First-principles data

- BaAu2GaGe (space group Cmme), Cu substituting for Ga, 1 in 6: HSE06 density of states within about 0.4 eV of the Fermi level 0.414 states/eV per atom
- Mg<sub>5</sub>Sc<sub>6</sub>Al (space group No. 65): r2SCAN+D3(BJ) density of states within about 0.4 eV of the Fermi level 0.876 states/eV per atom
- InAl<sub>5</sub>P<sub>3</sub>As<sub>3</sub> (space group No. 156): r2SCAN density of states within about 0.4 eV of the Fermi level 0.206 states/eV per atom
- Sc<sub>2</sub>Te (space group No. 139), neutral antisite scandium on the tellurium sublattice (ScTe), 30-atom cell: PBEsol density of states within about 0.4 eV of the Fermi level 1.014 states/eV per atom
- Y<sub>2</sub>Cu<sub>3</sub>Zn<sub>4</sub>Al (space group No. 115), neutral antisite copper on the zinc sublattice (CuZn) (site 1 of 3), 40-atom cell: PBEsol (remark: doubtful: it relaxed to a cell whose proportions differ from the given one's by over 8%) density of states within about 0.4 eV of the Fermi level 0.508 states/eV per atom
- Co<sub>3</sub>GaGe<sub>2</sub> (space group No. 191), neutral germanium vacancy (VGe), 36-atom cell: EV93 density of states within about 0.4 eV of the Fermi level 0.848 states/eV per atom, spin polarisation near the Fermi level -38.50 %, largest spin moment on one atom 1.176 μB
- corundum-type Ti2O3 (space group R-3c): r2SCAN+SOC (remark: doubtful: the average over energy may be far from the value at the Fermi level itself, and can even change the other way) density of states within about 0.4 eV of the Fermi level 0.534 states/eV per atom
- UNi2Sn (space group Fm-3m): PBEsol density of states within about 0.4 eV of the Fermi level 1.664 states/eV per atom
- Nb2W5C2N5 (space group P-6m2), P substituting for N (site 3 of 3), 20% P: LDA+SOC density of states within about 0.4 eV of the Fermi level 0.324 states/eV per atom
- TiSn2PtSe8 (space group P1), neutral Ti-on-Sn antisite (site 1 of 2), 24-atom cell: r2SCAN+rVV10 density of states within about 0.4 eV of the Fermi level 0.226 states/eV per atom
- Ba<sub>2</sub>Ir<sub>3</sub>O<sub>8</sub> (space group No. 12), fluorine atom occupying an oxygen lattice site (FO) (site 2 of 3), 1 in 16: vdW-DF (remark: doubtful: the average over energy may be far from the value at the Fermi level itself, and can even change the other way) density of states within about 0.4 eV of the Fermi level 0.414 states/eV per atom
- IrInO<sub>4</sub> (space group No. 14): r2SCAN density of states within about 0.4 eV of the Fermi level 0.499 states/eV per atom
- Pd<sub>3</sub>Ni<sub>3</sub>In<sub>14</sub> (space group No. 160), platinum atom occupying a nickel lattice site (PtNi), 1 in 6: HSE06 density of states within about 0.4 eV of the Fermi level 0.202 states/eV per atom
- YMn6Ge6 (space group #191): PBEsol+SOC density of states within about 0.4 eV of the Fermi level 0.568 states/eV per atom, largest spin moment on one atom 2.071 μB, largest orbital moment on one atom, in size 0.024 μB; vs measured: ordered moment = 1.98 μB (for Mn, 2 K, neutron diffraction)
- TaMo<sub>3</sub>S<sub>6</sub>Se<sub>2</sub> (space group No. 187), neutral sulfur vacancy (VS) (site 2 of 3), 48-atom cell: TM density of states within about 0.4 eV of the Fermi level 0.265 states/eV per atom
- WIr<sub>3</sub> (space group No. 221), molybdenum atom occupying a tungsten lattice site (MoW), 1 in 8: PBEsol density of states within about 0.4 eV of the Fermi level 0.754 states/eV per atom
- Ti<sub>3</sub>C<sub>2</sub>N (space group No. 12), zirconium atom occupying a titanium lattice site (ZrTi) (site 2 of 2), 1 in 15: HSE06 density of states within about 0.4 eV of the Fermi level 0.200 states/eV per atom
- Au<sub>2</sub>Zn<sub>3</sub>Sn<sub>2</sub> (space group No. 194), cadmium atom occupying a gold lattice site (CdAu) (11-fold site), 1 in 12: r2SCAN density of states within about 0.4 eV of the Fermi level 0.311 states/eV per atom
- Ti<sub>2</sub>Te (space group No. 139), neutral tellurium vacancy (VTe), 27-atom cell: HSE06 density of states within about 0.4 eV of the Fermi level 0.725 states/eV per atom
- Ru<sub>6</sub>Al<sub>5</sub>P (space group No. 71): optB88-vdW density of states within about 0.4 eV of the Fermi level 0.571 states/eV per atom
- Pt<sub>6</sub>PdAl (space group No. 123), nickel atom occupying a palladium lattice site (NiPd), 1 in 4: r2SCAN density of states within about 0.4 eV of the Fermi level 0.939 states/eV per atom
- EuBi2O4Br (space group P4/mmm), neutral Bi vacancy, 32-atom cell: PBEsol density of states within about 0.4 eV of the Fermi level 0.662 states/eV per atom, spin polarisation near the Fermi level 85.55 %, net spin moment of the cell 21.01 μB, largest spin moment on one atom 5.885 μB
- MgLaCoAl<sub>2</sub> (space group No. 123), neutral aluminum vacancy (VAl), 30-atom cell: PBEsol density of states within about 0.4 eV of the Fermi level 0.544 states/eV per atom
- Sc<sub>4</sub>ZrNi<sub>2</sub>Bi (space group No. 69): optPBE-vdW density of states within about 0.4 eV of the Fermi level 1.124 states/eV per atom